Simulation summary

gamma-P3N5 (Imm2), (100) surface, 5.2 Å film by DFT (r2SCAN) -> electron affinity 4.75 eV
BiSbTe3, free-standing 2D crystal by revPBE+D3(BJ) -> electron affinity 4.15 eV
InSbSe3, free-standing 2D crystal by hybrid DFT (HSE06) (remark: doubtful) -> electron affinity 5.01 eV
ThOS (P4/nmm), (100) surface plane, t_film = 9.8 Å by hybrid DFT (HSE06) -> electron affinity 2.52 eV
AgScP2S6 (P-31c), free-standing 2D crystal, 2-layer slab by rev-vdW-DF2 -> electron affinity 4.46 eV
SnRb2F6 (P-3m1), (10-10) surface plane, t_film = 10.7 Å by DFT-PBEsol -> electron affinity 2.14 eV
PbCsBr3 (Pnma), (010) surface plane, t_film = 4.5 Å by revPBE -> electron affinity 2.56 eV
HfSSe (C2/m), free-standing 2D crystal, 1L by r2SCAN+rVV10 -> electron affinity 5.11 eV
anti-Ruddlesden–Popper Ca4As2O, (100) surface plane, t_film = 11.2 Å by WC -> electron affinity 2.33 eV
hexagonal-diamond Ge, (10-10) surface plane, d_slab = 10.4 Å, hydrogen termination by hybrid DFT (HSE06) -> electron affinity 3.33 eV
MgInAlO4 (R3m), (11-20) surface, 4.9 Å film by DFT-PBEsol -> electron affinity 3.92 eV
Pt3SSe5, Sb substituting for S in a sheet, 1 in 4 by HSEsol (remark: doubtful: the k-mesh, or the interpolation on it, may be too coarse) -> electron affinity 5.72 eV
SnHf2S3Se3, free-standing 2D crystal by SCAN -> electron affinity 5.49 eV
wurtzite CdS (P63mc), (10-10) surface plane, t_film = 10.9 Å by PBE+D3(BJ) -> electron affinity 4.50 eV [expt.: CdS (P63mc): electron affinity = 4.8 eV (single crystal, photoemission)]
thortveitite-type Mg2As2O7 (C2/m), (110) surface, 10.4 Å film by PBE+D3 -> electron affinity 4.11 eV
Ga2Al3Sb5 (C2), (100) surface, 14.6 Å film by r2SCAN+rVV10 -> electron affinity 4.21 eV
cubic ZrOS, (001) surface plane, t_film = 5.7 Å by DFT (LDA) -> electron affinity 3.54 eV
ordered CrI2.5Cl0.5, free-standing 2D crystal by revPBE (remark: doubtful) -> electron affinity 4.63 eV
3R-MoSSe (R3m), sheet, 2 layers by PBE+D3(BJ) (remark: doubtful) -> electron affinity 4.84 eV
tetragonal SiS2 (I-42d), (110) surface, 9.5 Å film by DFT-PBEsol -> electron affinity 4.01 eV
zinc-blende GaAs (F-43m), (110) surface, 16.3 Å film by optB88-vdW -> electron affinity 4.46 eV [expt.: electron affinity = 4.07 eV (single crystal, (110) face, photoelectric threshold minus gap)]
Si3H (P-3m1), sheet, 2 layers by DFT (r2SCAN) -> electron affinity 3.68 eV
InNaF4 (R-3m), (11-20) surface plane, t_film = 3.9 Å by HSE06@PBE -> electron affinity 3.32 eV
Li2SbNbO6 (Amm2), (010) surface plane, t_film = 13.3 Å by DFT-PBEsol -> electron affinity 6.00 eV